Simulation summary

1. Pd5Ni2 in P-3: r2SCAN volume per atom 14.0 Å³ per atom
2. CaMgS2 in R-3m: r²SCAN+rVV10 volume per atom 20.1 Å³ per atom
3. GaBr in Cmcm: r²SCAN+rVV10 volume per atom 26.4 Å³ per atom
4. Sn4In4Cu3Pt4Ni4 in Amm2: r2SCAN volume per atom 16.8 Å³ per atom
5. CaFeGeSb2P6O24 in R3: r²SCAN+U volume per atom 12.5 Å³ per atom
6. GaLiO2 in Pnma: r²SCAN+rVV10 volume per atom 10.3 Å³ per atom [experiment: GaLiO2 (Pna21): volume = 10.75 Å³/atom (diffraction)]
7. SnNi3 in Fm-3m: r2SCAN volume per atom 12.6 Å³ per atom [experiment: volume = 13.37 Å³/atom (diffraction)]
8. Mo6Mg3EuO16 in Pm: r²SCAN+U volume per atom 11.8 Å³ per atom
9. YCaO2 in P4/mmm: PBEsol volume per atom 13.4 Å³ per atom
10. CoPrGe2 in Cmcm: r2SCAN volume per atom 18.8 Å³ per atom
11. Al18Zn5O32 in P-42m: HSE06 volume per atom 9.5 Å³ per atom
12. TiCu16Y7O32 in P1: HSE06 volume per atom 10.7 Å³ per atom
13. BSe in P-3m1: vdW-DF-cx volume per atom 16.3 Å³ per atom
14. Rh2CdS4 in Fd-3m: r2SCAN volume per atom 19.0 Å³ per atom
15. Cu4MgO5 in I4/m: r²SCAN+rVV10 volume per atom 9.8 Å³ per atom
16. BeBaH2F2 in Pnma: r²SCAN0 volume per atom 12.8 Å³ per atom